formula & space group & case & method & remark & result & observed \\
\hline
SnHg3S4 & I-42m & (100)-oriented surface, 6.0 Å film & PBEsol & - & surface energy γ 0.3 J m⁻² & - \\
Fe4Pt3Ni & P4/mmm & (110) surface, 7.5 Å film & HSE06 & - & computed band-gap energy 0.0 eV & - \\
TaMo5Mn2Ru4 & I4mm & - & PBEsol & - & bulk modulus 287 GPa & - \\
Sc6AlGaO2 & Fmmm & - & BEEF-vdW & - & DOS near E_F (about ±0.4 eV) 0.614 states/eV per atom; ΔH_mix relative to Sc3GaO (Pmmm) and Sc3AlO (Pmmm) 1.761 meV atom⁻¹ & - \\
As4Se3 & R-3m & Sn_As (3-fold site), 1 in 16 & LDA & - & computed HOMO-LUMO gap 0.000 eV & - \\
scheelite-type BaMoO4 & I41/a & Sb substituting for Mo, 1 in 8 & TASK & - & M_tot per cell 1.023 μB; highest spin magnetic moment among all atomic sites 0.179 μB & - \\
Cu5GaAl2 & I4/mmm & - & r²SCAN & - & V/N 12 Å3/atom & - \\
Cs2KRbTeSe5 & Cm & - & r²SCANh & - & computed band-gap energy 1.7 eV & - \\
Zn5S2Te3 & I-4m2 & - & Stillinger-Weber (force field) & - & G_H 25.42 GPa; E_VRH 68.72 GPa; C11 143.8 GPa; C12 53.08 GPa; C13 57.91 GPa; C33 87.78 GPa & - \\
MnCu3Al4 & P4/mmm & neutral Vac_Mn, 32-atom cell, from the pure elements & r²SCAN+rVV10 & doubtful: it includes the strain energy of another functional's geometry & energy of formation 1.3 eV & - \\
SiP & - & neutral Vac_Si in a sheet, 64-atom cell & r²SCAN+D3(BJ) & - & electron work function 5.8 eV & - \\
V13Mo3 & Amm2 & neutral Va_V (site 3 of 7), 32-atom cell & PBEsol & - & DOS near E_F (about ±0.4 eV) 1.305 states/eV per atom & - \\
InSiTe3 & P-31m & 2D sheet, 2 layers & GAM & - & average electron effective mass 0.31 m0 & - \\
4H-SnS2 & P63mc & - & LDA & - & computed widest gap in the density of states around E_F 1.092 eV; computed HOMO-LUMO gap 1.092 eV & band gap = 2.22 eV (4-layer polytype, optical absorption) \\
RuRhNiAl3 & P4mm & Ge_Al (next to 6 Al, 4 Ni and 4 Ru), 1 in 12 & LDA & doubtful: it includes the strain energy of another functional's geometry & substitution energy E_sub 0.8 eV & - \\
VGa2O4 & Imma & neutral Va_Ga (4-fold site), 28-atom cell & r²SCAN & - & DOS near E_F (about ±0.4 eV) 0.216 states/eV per atom; M_tot per cell 0.093 μB; highest spin magnetic moment among all atomic sites 1.737 μB; DOS spin polarization near E_F 8.50 % & - \\
CuAl2O4 & Fd-3m & Re substituting for Al, 1 in 8 & PBEsol & doubtful & DOS near E_F (about ±0.4 eV) 0.451 states/eV per atom; M_tot per cell 0.001 μB; highest spin magnetic moment among all atomic sites 0.782 μB & - \\
Ni2ZnAl2 & P-3m1 & (0001)-oriented surface, 4.9 Å film & HSE06 & doubtful: it includes the strain energy of another functional's geometry & surface energy γ 1.7 J m⁻² & - \\
Ta2Ru3IrAl2 & P4mm & (110)-oriented surface, 8.7 Å film & HSE06 & doubtful: it includes the strain energy of another functional's geometry & surface energy γ 2.3 J m⁻² & - \\
W5Mo & C2/m & (100)-oriented surface, 18.9 Å film & r²SCAN & - & DOS near E_F (about ±0.2 eV) 0.622 states/eV per atom & - \\
TaCuGe & Pnma & - & r²SCAN & - & enthalpy of formation -0.2 eV/atom & - \\
Sc2Se3 & P21/m & (010) surface, 9.5 Å film & r²SCAN & - & surface energy γ 0.8 J m⁻² & - \\
TlGeI3 & Pnma & (010)-oriented surface, 4.3 Å film & r²SCAN & - & electron affinity 3.3 eV & - \\
LaNiGe & P4/nmm & (100) surface, 8.4 Å film & mBEEF & - & DOS near E_F (about ±0.2 eV) 0.741 states/eV per atom & - \\
MAX-phase Ti2AlN & - & Mg_Al, 1 in 8 & r²SCAN+SOC & - & substitution energy E_sub 1.2 eV & - \\
TlInF3 & C2/m & (010)-oriented surface, 8.7 Å film & r²SCAN & - & computed band-gap energy 2.5 eV & - \\
RhPdO2 delafossite & - & (10-10)-oriented surface, 5.2 Å film & HISS & - & electron work function 5.3 eV & - \\
LaPdSn2 & Cmcm & (100)-oriented surface, 9.0 Å film & HISS & doubtful: it includes the strain energy of another functional's geometry & surface energy γ 1.0 J m⁻² & - \\
TiCoPtCu & Pmmm & Au_Pt, 1 in 8 & PBEsol & - & DOS near E_F (about ±0.4 eV) 0.586 states/eV per atom & - \\
ordered Hg0.5Zn0.5Se & I-42d & Bi_Hg, 1 in 10 & r²SCAN & - & unit-cell parameter a 5.995 Å; c 11.76 Å; average distance from the impurity site to the 4 nearest atoms 2.838 Å; relative change in volume per atom 2.240 % & - \\
Cs2ThI6 & - & slab model of the (111) surface, about 14 Å thick (on the ordered crystal's own axes), with Cl for the outermost I & HSE06 & - & computed band-gap energy 4.5 eV & - \\
SrAuAs & P-6m2 & Cu_Au (site 2 of 2), 1 in 12 & r²SCAN & - & unit-cell parameter a 4.462 Å; c 12.86 Å; average distance from the impurity site to the 3 nearest atoms 2.452 Å; relative change in volume per atom -0.768 % & - \\